Calculated properties

Within r²SCAN, ScPd2Ga2Sn in P-3m1 is found to have a resistivity–mean free path product along the worst axis of 13.5 ×10⁻¹⁶ Ω m².

Cd2AgTeO6 in P1, #1 was studied in r²SCAN, where its per-atom electron population of the occupied Te(5p) states equals 1.2, its normalized first moment of the occupied Te 5p projected density of states about the VBM equals -5.66 eV, its per-atom electron population of the occupied O(2p) states equals 5.1 and its normalized first moment of the occupied O 2p projected density of states about the VBM equals -2.88 eV.

Cd3SrBr8 in R-3m, #166 was studied in r2SCAN+rVV10, where its density of states effective mass for electrons equals 0.32 m0, its effective density of states in the conduction band at 300 K equals 4.6e+18 cm^-3, its E_CB2 − E_CB1 equals 0.57 eV, its hole eff. mass equals 2.3 m0, its density of states effective mass of holes equals 14 m0 and its 300 K effective density of valence-band states N_V equals 1.3e+21 cm^-3.

Within r2SCAN+rVV10, K2Cd(SeCN)4·2H2O in C2/c, #15 is found to have a main component V_zz of the EFG tensor at K of 1.06 ×10²¹ V/m², an electric field gradient asymmetry η at the potassium nucleus of 0.23, an unsigned quadrupole coupling constant (QCC) of K of 1.54 MHz, a frequency of the uppermost K NQR line of 0.779 MHz, a main component V_zz of the EFG tensor at Cd of -4.06 ×10²¹ V/m² and an electric field gradient asymmetry η at the cadmium nucleus of 0.57.

NiFeZr in Imma, #74 was studied in r²SCAN, where its resistivity–mean free path product along the worst axis equals 26.0 ×10⁻¹⁶ Ω m².

TlLiCs2F6 in Fm-3m, #225 was studied in r²SCAN, where its average volume per atom equals 17 Å3/atom.

bulk Janus 3R-molybdenum sulfide selenide was studied in r2SCAN+rVV10 shifted to the HSE06 gap, where its ordinary refractive index at 589 nm equals 4.92 and its refractive index along the c axis at 589 nm equals 3.35.

Within r²SCAN, PdIn in Pm-3m is found to have a heat of formation of -0.6 eV per atom. In the lab, it shows a formation enthalpy of -122.8 kJ/mol, or -0.6364 eV/atom (powder, 320 K, liquid-tin solution calorimetry).

Sn5As4S in I4/mmm, #139 was studied in r²SCAN (remark: metallic, and in good metals electrons carry most of the heat), where its Pugh ratio (K/G) equals 1.89, its speed of longitudinal sound waves equals 4.26 km/s, its transverse sound velocity equals 2.37 km/s, its mean sound speed equals 2.64 km/s, its Debye temperature θ_D equals 273 K and its κ_ph,min equals 0.60 W m-1 K-1.

thorium disilicide in I41/amd, #141 was studied in r²SCAN, where its ε″ (interband, 0.5 eV) equals 101, its ε″ (interband, 0.75 eV) equals 64, its ε″ (interband, 1 eV) equals 45, its ε″ (interband, 1.25 eV) equals 30, its ε″ (interband, 1.5 eV) equals 32 and its ε″ (interband, 2 eV) equals 16.

M-type gadolinium tantalate was studied in HSE, where its calculated energy band gap equals 5.7 eV.

Within r2SCAN+rVV10, sulfuric acid in P21/c, #14 is found to have a hole effective mass at 14° from the normal to the bc plane of 8.3 m0, a hole effective mass along the b axis of 17 m0 and a m* of holes at 14° from the c-axis of 38 m0.